Computed values

DFT-LDA predicts that Ni3P [I-4] has a DOS near E_F (about ±0.4 eV) of 0.645 states/eV per atom.
SOGGA11 predicts that Sc4Ir3 [R-3m] has a calculated band-gap energy of 0.0 eV.
HSE predicts that CsTlTcFCl5 [P42mc] (remark: doubtful: it includes the strain energy of another functional's geometry) has a formation energy per atom of -1.3 eV atom⁻¹.
r²SCAN predicts that Sr6N2BiAs [Fm-3m] has a volume per atom of 28 A^3/atom.
EAM (force field) predicts that TiPtPb [F-43m] has a longitudinal wave velocity of the polycrystalline aggregate of 3.348 km/s, a transverse elastic wave velocity in the polycrystal of 1.016 km/s and a Debye characteristic temperature from elastic data of 120.2 K.
HSE predicts that C3Si [Pmma] has a calculated minimum direct energy gap of 1.720 eV.
r2SCAN+D3(BJ) gives InAsS [C2/m] (on the lattice of InSbS) a bulk modulus B_0 of 9 GPa.
WC predicts that B1 YN (remark: doubtful: the gap is so narrow that the bands may be crossed or inverted) has a calculated minimum direct energy gap of 0.503 eV. Experimentally, it has a smallest direct gap of 1.45 eV (powder, optical absorption edge).
GGA-PBEsol predicts that B6NAs5 [Pmm2] has a calculated minimum direct energy gap of 0.214 eV.
PET-OMat-S (machine-learned potential) predicts that Ir2Co3 [I4/mmm] (remark: without LO-TO splitting) has a highest optical phonon frequency at Γ of 240 cm-1.
r²SCAN gives Ir2AgPt3Ni2Al8 [Amm2] a DOS near E_F (about ±0.4 eV) of 0.317 states/eV per atom.
evGW@r2SCAN predicts that CdZrSi2O7 [C2] (-3% uniaxial strain along [100]) has a calculated band-gap energy of 6.9 eV.
HSE gives Cs2RbAsF6 [Fm-3m] (-1.2% biaxial strain in the (110) plane) a calculated minimum direct energy gap of 5.869 eV, an E_strained − E_unstrained of 1.213 meV per atom and a mean biaxial stress (tension positive) of -0.622 GPa.
MS-PBEl gives Cs2ScI5 [P4/mmm] (+1.5% uniaxial strain along [001], other dimensions held) a CBM effective mass of 3.28 m0.
GGA-PBEsol gives BiP [C2/m] (at 0.5 GPa) a DOS near E_F (about ±0.2 eV) of 0.322 states/eV per atom.
r²SCAN predicts that Nb5Ag [Cmmm] (-0.8% uniaxial strain along [001]) has a lattice parameter a of 4.700 Å, a lattice parameter b of 13.56 Å, a cell parameter along the c axis of 3.344 Å, a mass density of 8.920 g/cm3, a nearest-neighbor distance averaged over all atoms of 2.791 Å and a shortest Ag–X distance (X in the first shell) of 2.884 Å.
HSE predicts that Na2Se5 [C2/m] (+1.5% shear strain between [001] and [010]) has a nearest-neighbor distance averaged over all atoms of 2.588 Å, a shortest Na–X distance (X in the first shell) of 3.018 Å and a longest center-to-vertex distance in the Na coordination polyhedron of 3.639 Å.
HSE06+BSE predicts that γ-SeO2 [Pmc21] (+5.4% shear strain between [001] and [100]) has a lowest direct exciton binding energy of 1.001 eV, an optical gap (lowest bright exciton) of 4.266 eV and a real part of the complex refractive index at 589 nm with excitonic effects of 2.208. Experimentally, unstrained SeO2 (P42/mbc) has a refractive index of 1.76 (at 589 nm).
HSE gives Ge4P5N3 [R3] a DOS near E_F (about ±0.4 eV) of 0.112 states/eV per atom.
PET-OMat-S (machine-learned potential) predicts that TaTiSi [P-62m] has a G_H of 95.14 GPa, a Young's modulus (Voigt–Reuss–Hill average) of 241.1 GPa, a C11 of 304.1 GPa, a C12 of 95.59 GPa, a C13 of 130.2 GPa and a C33 of 236.8 GPa.
r²SCAN predicts that ZnTl3AsSe4 [P1] (+1% biaxial strain in the (001) plane, other dimensions held) has an E_strained − E_unstrained of 1.096 meV per atom and a mean biaxial stress (tension positive) of 0.654 GPa.
HSE gives Co2Cu5Ni5 [C2/m] (+0.75% biaxial strain in the (001) plane) (remark: doubtful: the average over energy may be far from the value at the Fermi level itself, and can even change the other way) a DOS near E_F (about ±0.4 eV) of 0.267 states/eV per atom.
MACE-MPA-0 (machine-learned potential) gives Cs4TaV3N8 [P-4m2] a volume per atom of 19 A^3/atom.
PET-MAD-S 1.6 (machine-learned potential) predicts that Pb2CdSnTe4 [Cmmm] has a lowest q = 0 optical phonon frequency ν_opt (minus sign if imaginary) of -25.93 cm-1.
GGA-PBEsol gives CoLa2MnO6 [R-3] a lowest q = 0 optical phonon frequency ν_opt (minus sign if imaginary) of 39.60 cm-1.
optB88-vdW gives InB3NP3 [Pm] (on the lattice of GaB3NP3) a DOS near E_F (about ±0.2 eV) of 0.152 states/eV per atom.
rev-vdW-DF2 gives TaMo2Se6 [Cm] (-2.4% biaxial strain in the (001) plane) a volume per atom of 20 A^3/atom.
AM05 gives La2SbSe [R-3m] a DOS near E_F (about ±0.4 eV) of 0.435 states/eV per atom.
GGA-PBEsol gives RbMg4Bi3 [P4/mmm] a lowest q = 0 optical phonon frequency ν_opt (minus sign if imaginary) of 41.81 cm-1.
r²SCAN predicts that Ba3In2Se6 [I4/mmm] has a formation energy per atom of -1.6 eV atom⁻¹.
r²SCAN predicts that TiMo5NiPt [Pmm2] has a mass density of 10.82 g/cm3, a nearest-neighbor distance averaged over all atoms of 2.494 Å, a lattice parameter a of 4.923 Å, a lattice parameter b of 4.942 Å, a cell parameter along the c axis of 4.930 Å and a ⟨d_NN⟩ (Mo site, 14-fold coordination) of 2.867 Å.
GGA-PBEsol gives RuNiCu5Al [Pmm2] (at 2 GPa) a DOS near E_F (about ±0.2 eV) of 0.750 states/eV per atom.